Simulation summary

Task: estimate the HSE06 result for AsCaFeO5 (C2/c, #15).
Answer: average volume per atom 12 A^3/atom

Task: estimate the r2SCAN+rVV10 result for BiCuOTe (P4/nmm, #129).
Answer: average volume per atom 19 A^3/atom

Q: What does PBE give for the gadolinium copper sulfide GdCu3S3 (P-31m, #162)?
A: The average volume per atom is 18 A^3/atom.

Task: estimate the r2SCAN result for the calcium iron phosphide Ca2FeP2 (Ibam, #72).
Answer: average volume per atom 21 A^3/atom

Task: estimate the PBE result for cubic double perovskite O6ScSr2Ta.
Answer: average volume per atom 14 A^3/atom

Task: estimate the r2SCAN result for GeI6Li2Pb (P-1, #2).
Answer: average volume per atom 37 A^3/atom

Task: estimate the HSE06 result for Ba2NF (R-3m).
Answer: average volume per atom 23 A^3/atom

Task: estimate the r2SCAN+U result for the sodium chromium fluoride NaCrF4 (P21/c, #14).
Answer: average volume per atom 12 A^3/atom

Q: What does PBE give for the Ta-Os compound Ta2Os (C2/m, #12)?
A: The average volume per atom is 17 A^3/atom.

Task: estimate the r2SCAN+rVV10 result for RbCr2NTe2 (Pmm2).
Answer: average volume per atom 23 A^3/atom

Task: estimate the r2SCAN result for the yttrium cobalt ruthenium boride YCo2RuB2 (Cmmm, #65) (non-spin-polarized).
Answer: average volume per atom 11 A^3/atom

Q: What does r2SCAN+U give for K2Ag4Cr3O12 (P1)?
A: The average volume per atom is 16 A^3/atom.

Task: estimate the PBE result for SmRhSe3 (Pnma).
Answer: average volume per atom 21 A^3/atom

Task: estimate the r2SCAN+rVV10 result for Mg3HgSe4 (P-43m).
Answer: average volume per atom 27 A^3/atom

Task: estimate the r2SCAN result for Pt2SeBr2 (I-4m2).
Answer: average volume per atom 25 A^3/atom

Task: estimate the r2SCAN result for the magnesium nickel ruthenium germanide MgNiRuGe (F-43m, #216).
Answer: average volume per atom 13 A^3/atom

Task: estimate the r2SCAN result for the Pd-Pt-Ag compound PdPt2Ag (R-3m, #166).
Answer: average volume per atom 16 A^3/atom

Q: What does r2SCAN+rVV10 give for the thallium zirconium tin sulfide Tl2ZrSnS4 (C2/c, #15)?
A: The average volume per atom is 25 A^3/atom.

As measured, FeS (P-62c) has a volume of 15.11 Å³/atom (diffraction).
Q: What does r2SCAN give for the iron sulfide FeS (P42/mmc, #131)?
A: The average volume per atom is 18 A^3/atom.

Task: estimate the PBE0 result for the lanthanum zirconium fluoride LaZr2F11 (Ibam, #72).
Answer: average volume per atom 16 A^3/atom

Task: estimate the r2SCAN result for the potassium niobium fluoride KNbF3 (Pm-3m, #221).
Answer: average volume per atom 17 A^3/atom

Q: What does PBE give for NaBaVS4 (I-4)?
A: The average volume per atom is 27 A^3/atom.

Q: What does HSE06 give for MnVO4 (I41md)?
A: The average volume per atom is 9 A^3/atom.

Task: estimate the r2SCAN result for NaCl3 (Pa-3).
Answer: average volume per atom 25 A^3/atom